First-principles data

We ran r²SCAN+rVV10 on VInSbF6 [P3] (+1% biaxial strain in the (0001) plane) and found that its volume is 16.0 Å3/atom.
When rutile GeO2 (ε_[001] = +1.6%, uniaxial) is calculated with GW (G0W0 from r²SCAN), the calculated minimum vertical band gap is 3.982 eV. In the lab, unstrained GeO2 (rutile, P42/mnm) shows a band gap of 4.68 eV.
We ran PET-OMAD-S (machine-learned potential) on SnPbSi2CGe3 [Cm] and found that its compression modulus is 70 GPa.
When MgLu2Ag [Fm-3m] is calculated with hybrid DFT (HSE06), the formation energy from the elements is -0.16 eV atom⁻¹.
We ran hybrid DFT (HSE06) on ZnSi [Pnma] (remark: doubtful: it includes the strain energy of another functional's geometry) and found that its formation energy from the elements is 0.31 eV atom⁻¹.
When TaNi5 [Cmmm] is calculated with EAM (force field) (remark: without LO-TO splitting), the maximum zone-center phonon frequency (no LO-TO splitting) is 302 1/cm.
We ran mTASK on HgCdSTe [R3m] (lattice parameters set to HgZnSTe values) (remark: doubtful: so small a gap may close between the k-points) and found that its calculated energy band gap is 0.07 eV.
When SrRh2Sn2 [I4/mmm] is calculated with rev-vdW-DF2, the volume is 23.5 Å3/atom.
When Mg2PdAl [P6_3/mmc] is calculated with hybrid DFT (HSE06) (remark: doubtful: it includes the strain energy of another functional's geometry), the formation energy from the elements is -0.59 eV atom⁻¹.
We ran DFT-PBEsol on Ta10NbV [C2/m] and found that its volume is 17.3 Å3/atom.
When ZrVSn [I4/mmm] is calculated with DFT-PBEsol (remark: without LO-TO splitting), the maximum zone-center phonon frequency (no LO-TO splitting) is 268 1/cm.
When Ba3SrAg4S6 [Cm] is calculated with DFT-PBEsol, the conduction-band effective mass is 0.24 m_0.
We ran MACE-MPA-0 (machine-learned potential) on CaBi2O6 [P-31m] (under biaxial strain of +0.5% in the (0001) plane) and found that its E(ε) − E(0) is 0.544 meV/atom and its average in-plane stress (σ_xx + σ_yy)/2 (tensile > 0) is 1.123 GPa.
When cadmoselite (CdSe) is calculated with PET-MAD-S 1.6 (machine-learned potential), the κ_l,avg (300 K) is 7.433 W m-1 K-1, the κ_L perpendicular to c at 300 K is 7.259 W m-1 K-1, the lattice thermal conductivity parallel to c (300 K) is 7.782 W m-1 K-1 and the mean κ_lat of the monoisotopic crystal at T = 300 K is 7.610 W m-1 K-1. Experiment gives it a thermal conductivity of 9 W/(m K) (295 K), a thermal conductivity of 6.2 W/(m K) (hexagonal, point group 6mm, single crystal, in the basal plane, 293 K) and a thermal conductivity of 6.9 W/(m K) (hexagonal, single crystal, along c).
We ran DFT (r2SCAN) on InGa4NAs4 [R3m] and found that its volume is 21.2 Å3/atom.
We ran HISS on 2H-NbSe2 [P6_3/mmc] (under biaxial strain of +4.5% in the (0001) plane) and found that its electronic DOS in a window of about ±0.2 eV centered on the Fermi energy is 0.890 states/eV per atom.
We ran DFT-PBEsol on Ti2ZnAl [I4/mmm] and found that its lowest q = 0 optical phonon frequency ν_opt (minus sign if imaginary) is 187.8 1/cm, its basal-plane resistivity due to electron-phonon scattering at 300 K is 17.82 μΩ·cm, its 300 K lattice-scattering resistivity along c is 43.56 μΩ·cm, its dimensionless electron–phonon coupling λ_el-ph is 0.390 and its electron MFP at 300 K is 4.852 nm.
We ran DFT-PBEsol on L12 Ni3Ge (-4.5% biaxial strain parallel to (111), zero out-of-plane strain) (remark: without LO-TO splitting) and found that its maximum zone-center phonon frequency (no LO-TO splitting) is 377 1/cm.
When Zn2In3AlO8 [R-3m] is calculated with PBE0, the calculated minimum vertical band gap is 4.040 eV.
We ran DFT (r2SCAN) on Ga2Al2B3P7 [I-4m2] (lattice parameters set to Ga2Al2B3As7 values) and found that its calculated minimum vertical band gap is 1.231 eV.
When ScCuRhSi2 [I-4m2] is calculated with DFT (r2SCAN), the volume is 14.9 Å3/atom.
When Ti4WCo3 [P4/mmm] is calculated with DFT-PBEsol, the second-order elastic constant C33 is 313.4 GPa, the second-order elastic constant C44 is 58.76 GPa, the Voigt-Reuss-Hill Poisson ratio ν_VRH is 0.366, the longitudinal sound velocity v_l (polycrystalline) is 5.633 km/s, the transverse acoustic velocity v_T in polycrystalline form is 2.592 km/s and the Θ_D (elastic) is 366.0 K.
When In3Se [R-3m] is calculated with DFT-PBEsol, the electronic DOS in a window of about ±0.2 eV centered on the Fermi energy is 0.362 states/eV per atom, the mean magnitude of the group velocity on the Fermi surface is 9.434 10⁵ m/s, the polarization-averaged intraband plasma energy is 6.045 eV, the Drude ħω_p (ab-plane component) is 5.954 eV, the c-axis Drude plasma frequency is 6.225 eV and the ρ × λ (directional average) is 13.99 10⁻¹⁶ Ω m².
When LaLuO3 [R-3] is calculated with DFT (r2SCAN), the calculated energy band gap is 4.31 eV. When LaLuO3 (Pnma) is measured, the optical gap is 5.6 eV (at an unstated temperature, on a single crystal).
We ran hybrid DFT (HSE06) on wurtzite-derived Mg2PN3 (under biaxial strain of +1% in the (100) plane) and found that its calculated energy band gap is 4.98 eV. Experiment gives unstrained Mg2PN3 (Cmc21) a band gap of 5.0 eV (powder, diffuse reflectance).
We ran MACE-MPA-0 (machine-learned potential) on Li2TlPO4 [I-42m] and found that its Voigt–Reuss–Hill shear modulus is 11.48 GPa, its polycrystalline Young's modulus (Hill) is 32.14 GPa, its second-order elastic constant C11 is 79.80 GPa, its second-order elastic constant C12 is 59.39 GPa, its second-order elastic constant C13 is 32.74 GPa and its second-order elastic constant C33 is 77.22 GPa.
We ran hybrid DFT (HSE06) on AlIn3O6 [R3] and found that its conduction-band effective mass is 0.25 m_0.
When SiC [P-6m2] is calculated with r²SCAN+rVV10, the volume is 14.0 Å3/atom. Measurements on SiC (R3m) find a volume of 10.35 Å³/atom (diffraction).
When KLuTe2 [R-3m] is calculated with DFT-PBEsol, the static dielectric constant ε_0 is 13.3.
When K3H2F [Immm] (at 3 gigapascals) is calculated with SG4, the static dielectric constant ε_0 is 5.9.
When Sc2In3AlN6 [C2/m] is calculated with vdW-DF-cx (remark: doubtful: it includes the strain energy of another functional's geometry), the formation energy from the elements is -0.82 eV atom⁻¹.
When SnPb2O4 [P1] is calculated with r²SCAN+rVV10, the volume is 17.6 Å3/atom.